{"formula": "rhombohedral B₂NP", "sg": "R3̄m", "xc": "PET-OMAD-S (machine-learned potential)", "enthalpy of formation [eV/atom]": 0.81}
{"formula": "NbWIr2O8", "sg": "Pm", "xc": "PBEsol", "enthalpy of formation [eV/atom]": -1.58}
{"formula": "Lu4PtCd", "sg": "F-43m", "xc": "BLYP", "remark": "doubtful: it includes the strain energy of another functional's geometry", "enthalpy of formation [eV/atom]": -0.63}
{"formula": "ZnSiN2", "sg": "P-6m2", "xc": "PBEsol", "remark": "doubtful", "enthalpy of formation [eV/atom]": 0.28}
{"formula": "Cd2SeTe", "sg": "P3m1", "xc": "PET-OMat-S (machine-learned potential)", "enthalpy of formation [eV/atom]": -0.53}
{"formula": "NdNiO3", "sg": "Pnma", "xc": "PBE+U", "enthalpy of formation [eV/atom]": -2.44}
{"formula": "orthorhombic Al₄PAs₂Sb", "sg": "Pmm2", "xc": "PBE", "enthalpy of formation [eV/atom]": -0.42}
{"formula": "stannite Cu₂CdSiTe₄", "xc": "PBEsol", "enthalpy of formation [eV/atom]": -0.14}
{"formula": "hexagonal TiP", "sg": "P6₃/mmc", "xc": "PBE", "remark": "doubtful: it includes the strain energy of another functional's geometry", "enthalpy of formation [eV/atom]": -1.10, "experiment": "formation enthalpy = -283 kJ/mol (hexagonal, 298 K)"}
{"formula": "L12 AgPt₃", "sg": "Pm3̄m", "xc": "PBE", "remark": "doubtful: it includes the strain energy of another functional's geometry", "enthalpy of formation [eV/atom]": 0.06}
{"formula": "monoclinic W₃ZrSi₅", "sg": "Cm", "xc": "optB88-vdW", "enthalpy of formation [eV/atom]": -0.07}
{"formula": "cubic Mg₂Si", "sg": "Fm3̄m", "xc": "revPBE+D3(BJ)", "enthalpy of formation [eV/atom]": -0.16, "experiment": "formation enthalpy = -67 kJ/mol"}
{"formula": "HfTa5C6", "sg": "P-3m1", "xc": "revPBE", "remark": "doubtful: it includes the strain energy of another functional's geometry", "enthalpy of formation [eV/atom]": -0.72}
{"formula": "rhombohedral Ti₄VC₂N₃", "sg": "R3m", "xc": "r2SCAN", "enthalpy of formation [eV/atom]": -1.49}
{"formula": "Sr2PbSnO6", "sg": "P4/mmm", "xc": "PW91", "enthalpy of formation [eV/atom]": -1.89}
{"formula": "Na2PtH4", "sg": "I4/mmm", "xc": "PBEsol", "enthalpy of formation [eV/atom]": -0.38}
{"formula": "tetragonal CrAlHfN₃", "sg": "I4mm", "xc": "WC", "remark": "doubtful: it includes the strain energy of another functional's geometry", "enthalpy of formation [eV/atom]": -1.16}
{"formula": "tetragonal In₄Sb₂AsP", "sg": "P4̄2m", "xc": "PBE", "enthalpy of formation [eV/atom]": -0.14}
{"formula": "rhombohedral InGaSeTe", "sg": "R3m", "xc": "r2SCAN+rVV10", "remark": "doubtful: it includes the strain energy of another functional's geometry", "enthalpy of formation [eV/atom]": -0.52}
{"formula": "trigonal ordered WSe₁.₅Te₀.₅", "sg": "P3m1", "xc": "PBE+D3(BJ)", "enthalpy of formation [eV/atom]": -0.41}
{"formula": "monoclinic InSb₃STe₂Se₃", "sg": "Cm", "xc": "PBE+D3(BJ)", "enthalpy of formation [eV/atom]": -0.21}
{"formula": "TaNbO5", "sg": "I4mm", "xc": "PBE", "remark": "doubtful: it includes the strain energy of another functional's geometry", "enthalpy of formation [eV/atom]": -2.63}
{"formula": "rhombohedral Na₆CS", "sg": "R3̄m", "xc": "PBE", "remark": "doubtful: it includes the strain energy of another functional's geometry", "enthalpy of formation [eV/atom]": 0.23}
{"formula": "hexagonal EuIn₂As₂", "sg": "P6₃/mmc", "xc": "PBE+U", "enthalpy of formation [eV/atom]": -0.62}